Calculated properties

We ran DFT (PBEsol) on the (11-20) surface of Re3N (P-6m2) (5.6 Å film) and found that its vacuum work function is 4.70 eV.
We ran PBE+D3(BJ) on a sheet of VSnS2Se2 (Pm) (1 layer) (remark: doubtful: differences from other cells or methods may come from unequal k-meshes, smearings or other settings) and found that its spin polarization near the Fermi level is 52.57 % and its maximum atom-resolved spin moment is 0.934 μ_B.
We ran SCAN on a neutral lithium antisite on the iodine site in alpha-lithium iodate (30-atom cell, from the pure elements) (remark: doubtful: it includes the strain energy of another functional's geometry) and found that its formation enthalpy is 3.40 eV.
When a germanium-for-bismuth substitution in bismutocolumbite (bismuth niobate) (1 in 8) is calculated with DFT (PBEsol), the net μ$_{spin}$ per cell is 1 μ_B and the maximum atom-resolved spin moment is 0.117 μ_B.
When a (10-10) film of NiTe (about 10 Å thick) is calculated with DFT (PBEsol), the average DOS within approximately ±0.2 eV of the Fermi level is 0.587 states/eV per atom.
We ran DFT-LDA on TaHfSe$_{4}$ (P2/m) (remark: doubtful: it includes the strain energy of another functional's geometry) and found that its ΔE$_{f}$ is -1.05 eV atom⁻¹.
We ran PET-MAD-S 1.6 (machine-learned potential) on AgTlSe (Pnma) and found that its ΔE$_{f}$ is -0.33 eV atom⁻¹. Experiment gives it a formation enthalpy of -74.3 kJ/mol (298 K, EMF).
We ran r2SCAN meta-GGA on La$_{2}$YAlO$_{6}$ (P2$_{1}$) and found that its D$_{calc}$ is 5.439 g/cm³, its average distance from each atom to its closest neighbor is 2.018 Å, its unit cell dimension a is 7.237 Å, its lattice parameter b is 5.498 Å, its cell length c is 7.745 Å and its β (conventional cell) is 104.0 deg.
We ran DFT (PBEsol) on the (0001) surface of C40 chromium disilicide (8.4 Å film) and found that its surface energy is 2.18 J/m^2.
When Ag$_{6}$AsPO$_{8}$ (P23) is calculated with DFT (PBEsol), the energy relative to the composition-weighted average of Ag$_{3}$PO$_{4}$ and Ag$_{3}$AsO$_{4}$ in their P-43n forms is 3.019 meV atom⁻¹.
When the (100) surface of CaCoNiAs$_{2}$ (I-4m2) (6.0 Å film) is calculated with WC (remark: doubtful), the maximum atom-resolved spin moment is 0.001 μ_B.
We ran DFT (PBEsol) on the (100) surface of CsCNS (Pnma) (11.9 Å film) and found that its surface energy is 0.12 J/m^2.
We ran HSE06@PBE on a sheet of HfPtS$_{4}$ (P2/m) (2 layers) and found that its theoretical band gap E$_{g}$ is 1.64 eV.
When the (11-20) surface of InGaNSb (P3m1) (7.7 Å film) is calculated with RPBE+D3, the theoretical band gap E$_{g}$ is 0.22 eV.
We ran WC on Na2Zn3Te4 (P-43m) and found that its harmonic average of the effective mass of holes over crystal directions is 0.240 m₀.
We ran HSE06 hybrid DFT on silicon and found that its theoretical band gap E$_{g}$ is 1.21 eV. As measured, Si (Fd-3m) has a band gap of 1.12 eV (diamond cubic, 300 K, absorptance spectroscopy with Tauc analysis).
We ran MACE-MPA-0 (machine-learned potential) on Mn3VAl2B4 (Cm) and found that its bulk modulus K is 224 GPa.
We ran PW91 on the (110) surface of HfZrC$_{2}$ (P4/mmm) (9.4 Å film) and found that its theoretical band gap E$_{g}$ is 0.00 eV.
We ran DFT (PBE) on the (010) surface of m-zirconia (7.9 Å film) and found that its average distance from each atom to its closest neighbor is 2.027 Å, its slab thickness between the outermost nuclei is 6.833 Å and its shortest interatomic distance is 1.932 Å.
When trinickel silicide (R-3m) (under +1.2% of biaxial strain in the (111) plane) is calculated with revPBE (remark: doubtful), the average DOS within approximately ±0.4 eV of the Fermi level is 0.527 states/eV per atom.
When Al$_{4}$P$_{3}$As (Amm2) is calculated with DFT (PBE), the unit cell dimension a is 3.934 Å, the lattice parameter b is 7.865 Å and the cell length c is 11.12 Å.
We ran revPBE+D3(BJ) on a neutral zinc vacancy in Zn$_{2}$GaAl$_{3}$O$_{8}$ (R-3m) (28-atom cell) and found that its net μ$_{spin}$ per cell is 2 μ_B and its maximum atom-resolved spin moment is 0.444 μ_B.
When a neutral hafnium vacancy in alpha-NaFeO2-type SrHfN$_{2}$ (28-atom cell) is calculated with r2SCAN meta-GGA (remark: doubtful: the moment doesn't fit the electron count, so bands are partly filled on this k-mesh), the theoretical widest band gap in the vicinity of the Fermi level is 1.197 eV and the theoretical energy gap between occupied and unoccupied states is 0.000 eV.
We ran DFT (PBEsol) on the (100) surface of PdNiGe$_{2}$ (Pmn2$_{1}$) (7.0 Å film) and found that its surface energy is 1.48 J/m^2.